Simulation summary

At the rSCAN level, NiO₃Sc (space group R3c) shows a magnetic moment per atom of 0.20 Bohr magnetons per atom. According to PBEsol+SOC, Ni₃Pt (space group I4/mmm) (AFM, alternating (100) planes) has a magnetic moment per atom of 0.00 Bohr magnetons per atom. Experiment gives Ni0.75Pt0.25 (alloy) a saturation moment per atom of 0.44 μB. At the LDA level, C₂Mn₃Zn (space group P6₃/mmc) (FM ordering) shows a magnetic moment per atom of 0.82 Bohr magnetons per atom. According to SCAN, AuMnO₂ (space group R3̄m) has a magnetic moment per atom of 1.00 Bohr magnetons per atom. According to LDA, Cr2FeGaN (space group P4/mmm) has a magnetic moment per atom of 0.28 Bohr magnetons per atom. According to HSE06+D3(BJ), PtS₄V (space group Cm) (FM configuration) has a magnetic moment per atom of 0.17 Bohr magnetons per atom. According to r²SCAN, Ti (space group Pm-3n) has a magnetic moment per atom of 0.90 Bohr magnetons per atom. At the r²SCAN level, CoPbRh₂ (space group I4/mmm) (remark: doubtful: it relaxed to a cell whose proportions differ from the given one's by over 8%) shows a magnetic moment per atom of 0.62 Bohr magnetons per atom. At the WC level, AlCoFe (space group P3m1) shows a magnetic moment per atom of 0.71 Bohr magnetons per atom. According to HSE06, Fe3Co3Cu4 (space group P3m1) (on the lattice of Fe3Co3Pd4) has a magnetic moment per atom of 1.62 Bohr magnetons per atom. According to HSE06, HfMn₂Ni₉ (space group P4/mmm) (-0.75% [100] uniaxial strain) has a magnetic moment per atom of 1.04 Bohr magnetons per atom. At the vdW-DF2 level, F₅KMnRb (space group Pmmm) shows a magnetic moment per atom of 0.50 Bohr magnetons per atom. At the PBEsol level, MnNiAl2 (space group P4/mmm) shows a magnetic moment per atom of 0.52 Bohr magnetons per atom. Measurements on Ni0.5Mn0.5Al (alloy, Pm-3m) find a saturation moment per atom of 0.385 μB (4 K, vibrating sample magnetometry). According to PBEsol, O₈Ti₃W (space group Immm) (+1.2% (001) biaxial strain) has a magnetic moment per atom of 0.09 Bohr magnetons per atom. According to PBEsol, As₂Co₂Y (space group I4/mmm) has a magnetic moment per atom of 0.29 Bohr magnetons per atom. At the HSE06 level, NpSSb (space group P4/nmm) shows a magnetic moment per atom of 1.31 Bohr magnetons per atom. According to LDA, Fe₃Ir₅ (space group P2/m) has a magnetic moment per atom of 0.00 Bohr magnetons per atom. At the HSE06 level, BrCl₃CuFe (space group P1) shows a magnetic moment per atom of 0.00 Bohr magnetons per atom. At the r²SCAN level, NiRh₄ (space group R3̄m) shows a magnetic moment per atom of 0.25 Bohr magnetons per atom. According to r²SCAN, F₆MgMnRb₂ (space group Fm3̄m) (FM ordering) has a magnetic moment per atom of 0.50 Bohr magnetons per atom. According to r²SCAN, Zn2MnPN4 (space group Amm2) has a magnetic moment per atom of 0.00 Bohr magnetons per atom. At the PBEsol level, CoF₄Rb₂ (space group I4/mmm) (FM ordering) shows a magnetic moment per atom of 0.43 Bohr magnetons per atom. According to r²SCAN, Co₃FeZn₄ (space group P4/mmm) (-3% (001) biaxial strain) (remark: doubtful: the run may have ended in a false, metastable or unconverged electronic or spin state) has a magnetic moment per atom of 0.92 Bohr magnetons per atom. At the LDA level, WFe2Ni (space group P4/mmm) shows a magnetic moment per atom of 0.00 Bohr magnetons per atom. According to LDA, Br₆MnRu (space group C2/m) has a magnetic moment per atom of 0.74 Bohr magnetons per atom. According to r²SCAN, Al₂CoNi₃ (space group Pmmm) (FM configuration) has a magnetic moment per atom of 0.39 Bohr magnetons per atom. According to SCAN, CrTi2SiC4 (space group P3m1) (on the lattice of WTi2SiC4) has a magnetic moment per atom of 0.25 Bohr magnetons per atom. At the PBEsol level, Ni2CoSn (space group F-43m) (remark: doubtful) shows a magnetic moment per atom of 0.18 Bohr magnetons per atom. At the LDA level, CoO₂Se₂Sr₂Zn (space group P3m1) shows a magnetic moment per atom of 0.36 Bohr magnetons per atom. At the BEEF-vdW level, Co₃SiU₂ (space group P6₃/mmc) (+1.2% (0001) biaxial strain) shows a magnetic moment per atom of 0.28 Bohr magnetons per atom. According to LDA, Fe2P2N3Br3 (space group P1) has a magnetic moment per atom of 0.00 Bohr magnetons per atom. According to PBEsol+U+SOC, Al₅CoGd (space group P4/mmm) has a magnetic moment per atom of 1.00 Bohr magnetons per atom.